DFT results

Within DFT (LDA), a neutral Ba vacancy defect (v_Ba) in barium hafnium sulfide (BaHfS3) [R-3c] (30-atom supercell) is found to have a highest spin moment of any atom of 0.000 Bohr magnetons.
Er substituting for Cr in C40 CrSi2 [P6222] (1 in 9) was studied in v2-sregTM, where its highest spin moment of any atom equals 2.945 Bohr magnetons.
Within HISS, HfCrRuAl [F-43m] is found to have a highest spin moment of any atom of 3.592 Bohr magnetons.
Mg2VO3 [C2/m] was studied in DFT-r2SCAN, where its highest spin moment of any atom equals 2.470 Bohr magnetons.
The (11-20) surface plane of MgSnCoF6 [P312] (8.0 Å thin film) was studied in DFT-HSE06, where its highest spin moment of any atom equals 2.722 Bohr magnetons.
Within DFT-HSE06, SrNi4O8 [R-3m] is found to have a highest spin moment of any atom of 1.723 Bohr magnetons.
cuprous chromite (CuCrO2) [Cmcm] was studied in DFT-PBEsol, where its highest spin moment of any atom equals 2.394 Bohr magnetons. As measured, CuCrO2 (R-3m) has an ordered moment of 2.8 μB (single crystal, for Cr, 5 K, neutron diffraction).
Within DFT-r2SCAN, Cs3FeBr5 [I4/mcm] is found to have a highest spin moment of any atom of 3.509 Bohr magnetons.
An I-on-Te substitution (I_Te) (site 1 of 3) in TiPt2Se3Te3 [P3m1] (1 out of 12) was studied in r²SCAN+D3(BJ) (remark: doubtful), where its highest spin moment of any atom equals 0.564 Bohr magnetons.
Re substituting for Ta in CsB2TaO6 [Pmn21] (1 in 4) was studied in DFT-r2SCAN (remark: doubtful), where its highest spin moment of any atom equals 1.012 Bohr magnetons.
βII-lithium manganese orthosilicate was studied in DFT-r2SCAN, where its highest spin moment of any atom equals 4.226 Bohr magnetons.
Within DFT-r2SCAN, ZnRhF6 [R-3] is found to have a highest spin moment of any atom of 0.641 Bohr magnetons.
Tl2ReCl6 [Fm-3m] was studied in r²SCAN+rVV10 (remark: not the ground state), where its highest spin moment of any atom equals 2.022 Bohr magnetons.
The (001) surface of LaFeF6 [Fm-3m] (4.3 Å film) was studied in PBEsol+U+SOC, where its highest spin moment of any atom equals 4.392 Bohr magnetons and its highest atom-resolved orbital moment m_L in absolute value equals 0.006 Bohr magnetons.
Within DFT-PBEsol, MnBiVO5 [P1] is found to have a highest spin moment of any atom of 3.976 Bohr magnetons.
A neutral H vacancy defect (v_H) in H4CoO2Br2 [C2/m] (27-atom supercell) was studied in DFT-HSE06 (remark: doubtful: the result may have an error that comes from the set-up or the analysis), where its highest spin moment of any atom equals 2.897 Bohr magnetons.
Within DFT (LDA), the (110) surface of SrV3O8 [C2/m] (4.7 Å film) is found to have a highest spin moment of any atom of 0.803 Bohr magnetons.
Within WC, MgMnF4 [C2/c] is found to have a highest spin moment of any atom of 4.648 Bohr magnetons.
Cr3AgO8 [P-1] was studied in DFT-r2SCAN, where its highest spin moment of any atom equals 2.405 Bohr magnetons.
Within PBEsol+SOC, the (001) surface plane of rock salt thulium monosulfide (5.5 Å thin film) is found to have a highest spin moment of any atom of 1.009 Bohr magnetons and a highest atom-resolved orbital moment m_L in absolute value of 2.038 Bohr magnetons.
Within GAM, Ba2OsInO6 [Fm-3m] (remark: not the ground state) is found to have a highest spin moment of any atom of 1.992 Bohr magnetons.
Within DFT-r2SCAN, the (010) surface plane of double perovskite Ca2NiWO6 (11.0 Å thin film) is found to have a highest spin moment of any atom of 1.678 Bohr magnetons.
Within r²SCAN+D3(BJ)-ATM, H substituting for O (next to 2 Ga and 1 Ta) in wolframite-type GaTaO4 [P2/c] (1 in 16) (remark: doubtful: differences from other cells or methods may come from unequal k-meshes, smearings or other settings) is found to have a highest spin moment of any atom of 0.294 Bohr magnetons.
BaCoSO [P21/m] was studied in AM05, where its highest spin moment of any atom equals 1.957 Bohr magnetons. Experimentally, BaCoSO (orthorhombic, BaZnSO type, Cmcm) has an ordered moment of 2.75 μB (for Co, neutron powder diffraction).